PET-OMat-S (machine-learned potential) gives ZrNbN2 in P4/mmm (-3% axial strain along [110] at fixed cross-section) (remark: without LO-TO splitting) a highest phonon wavenumber at q = 0 (without LO–TO splitting) of 557 1/cm. PET-OMat-S (machine-learned potential) predicts that WSiC2 in P3m1 (remark: without LO-TO splitting) has a highest phonon wavenumber at q = 0 (without LO–TO splitting) of 786 1/cm. WC gives a sheet of ZrS2 (+1.5% uniaxial strain along a shortest lattice vector, other dimensions held) (remark: without LO-TO splitting) a highest phonon wavenumber at q = 0 (without LO–TO splitting) of 339 1/cm. SevenNet-0 (machine-learned potential) gives LuTiAl2O6 in P4/mmm (remark: without LO-TO splitting) a highest phonon wavenumber at q = 0 (without LO–TO splitting) of 914 1/cm. rigid-ion Morse (force field) predicts that rock salt SrO in Fm-3m (remark: without LO-TO splitting) has a highest phonon wavenumber at q = 0 (without LO–TO splitting) of 298 1/cm. Experiment gives SrO (Fm-3m) a highest zone-centre phonon of 224.2 cm⁻¹ (TO mode). DFT (PBEsol) gives TlAuO in Cmme (remark: without LO-TO splitting) a highest phonon wavenumber at q = 0 (without LO–TO splitting) of 613 1/cm. PET-MAD-S 1.6 (machine-learned potential) predicts that β-AgBiSe2 (remark: without LO-TO splitting) has a highest phonon wavenumber at q = 0 (without LO–TO splitting) of 155 1/cm. PET-OMat-S (machine-learned potential) gives ordered Mg0.375Zn0.25Cd0.375Se in Pm (remark: without LO-TO splitting) a highest phonon wavenumber at q = 0 (without LO–TO splitting) of 296 1/cm. PET-OMat-S (machine-learned potential) predicts that ReMoO6 in P4mm (remark: without LO-TO splitting) has a highest phonon wavenumber at q = 0 (without LO–TO splitting) of 911 1/cm. Tersoff (force field) predicts that GeSi2 in P3m1 (under biaxial strain of -1.6% in the (11-20) plane) (remark: without LO-TO splitting) has a highest phonon wavenumber at q = 0 (without LO–TO splitting) of 533 1/cm. PET-MAD-S 1.6 (machine-learned potential) predicts that LiHV2O6 in R3 (remark: without LO-TO splitting) has a highest phonon wavenumber at q = 0 (without LO–TO splitting) of 1238 1/cm. EAM (force field) gives NiAl2 in P-3m1 (remark: without LO-TO splitting) a highest phonon wavenumber at q = 0 (without LO–TO splitting) of 328 1/cm. PBE+D3(BJ) gives IrSe2 in P-3m1 (remark: without LO-TO splitting) a highest phonon wavenumber at q = 0 (without LO–TO splitting) of 219 1/cm. DFT (PBE) predicts that β-CoAl (under 5 GPa) (remark: without LO-TO splitting) has a highest phonon wavenumber at q = 0 (without LO–TO splitting) of 343 1/cm. DFT (PBE) predicts that Sc3InN4 in C2/m (remark: without LO-TO splitting) has a highest phonon wavenumber at q = 0 (without LO–TO splitting) of 596 1/cm. DFT (r2SCAN) gives PNbS4 in I-4 (under biaxial strain of -2% in the (001) plane) (remark: without LO-TO splitting) a highest phonon wavenumber at q = 0 (without LO–TO splitting) of 441 1/cm. DFT (PBE) gives wurtzite AlN in P63mc (+1.5% biaxial strain in the (0001) plane, other dimensions held) (remark: without LO-TO splitting) a highest phonon wavenumber at q = 0 (without LO–TO splitting) of 689 1/cm. Experimentally, AlN (F-43m) has a highest zone-centre phonon of 646 cm⁻¹ (film, infrared spectroscopic ellipsometry). PET-OMat-S+D3(BJ) (machine-learned potential) gives HfSiC2 in P63mc (remark: without LO-TO splitting) a highest phonon wavenumber at q = 0 (without LO–TO splitting) of 844 1/cm. EAM (force field) predicts that WAl in P-6m2 (remark: doubtful: it relaxed to a cell whose proportions differ from the given one's by over 8%; without LO-TO splitting) has a highest phonon wavenumber at q = 0 (without LO–TO splitting) of 263 1/cm. DFT (LDA) predicts that TiGeC2 in P63mc (under biaxial strain of -0.8% in the (0001) plane) (remark: without LO-TO splitting) has a highest phonon wavenumber at q = 0 (without LO–TO splitting) of 772 1/cm. DFT (PBE) gives Sn2Ge2SSe3 in R-3m (remark: without LO-TO splitting) a highest phonon wavenumber at q = 0 (without LO–TO splitting) of 207 1/cm. DFT (PBEsol) gives SnGeSTe in R3m (remark: without LO-TO splitting) a highest phonon wavenumber at q = 0 (without LO–TO splitting) of 193 1/cm. DFT (PBEsol) gives NbCo2 in Fd-3m (at the lattice parameters of MoCo2) (remark: without LO-TO splitting) a highest phonon wavenumber at q = 0 (without LO–TO splitting) of 409 1/cm. DFT (PBEsol) predicts that ScInGa2O6 in P-3m1 (remark: without LO-TO splitting) has a highest phonon wavenumber at q = 0 (without LO–TO splitting) of 664 1/cm.